DFT results

compound	symmetry	experiment	method	result
Ti4NbGe3	#162	-	r²SCAN	formation energy -0.7 eV atom⁻¹
CsCeSiSe4	#19	CsCeSiSe4 (orthorhombic): density 4.727 g/cm³ (single crystal, calculated from X-ray cell)	r²SCAN	mass density 4.55 g/cm3; energy above the lowest-energy combination of other phases -53 meV/atom; crystal binding energy relative to isolated atoms 4.28 eV atom⁻¹
TiMn2 Laves phase	-	formation enthalpy -86.75 kJ/mol, or -0.2997 eV/atom (298 K, drop calorimetry)	r²SCAN	formation energy -0.1 eV atom⁻¹
LiSi2N3	Cmc21	-	r²SCAN with the gap of HSE06, with independent particles	n_max at 532 nm 2.00